First-principles data

Crystal; Symmetry; System; Method; V/N [Å³ per atom]; experimental value
fergusonite lutetium tantalate; C2/c; under biaxial strain of -2.4% in the (001) plane; PBEsol; 11; unstrained LuTaO4 (P2/c): volume 11.92 Å³/atom (diffraction)
BaCu2Si (barium copper silicide); R-3m; -; r2SCAN+rVV10; 21; -
In3Al2P2Sb3; R3m; -; PBEsol; 29; -
Cs2Cd2OSe2; C2/m; -; OFR2; 29; -
Mg-Hg-Rh-Ni compound Mg3HgRhNi; C2; -; r2SCAN; 18; -
Ru-Rh-Al compound Ru5RhAl6; P4/mmm; -; PBEsol; 13; -
HPbSeBr; C2/m; -; r2SCAN+rVV10; 25; -
RbBaP (rubidium barium phosphide); P63/mmc; -; HSE06; 33; -
HgPb3S4 (mercury lead sulfide); P-43m; -; HSE06; 33; -
TlHBr; Immm; -; GAM; 33; -
YTlSe2 (yttrium thallium selenide); R-3m; -; SevenNet-l3i5 (machine-learned potential); 30; -
Si3GeSn2; Imm2; -; HSE06; 25; -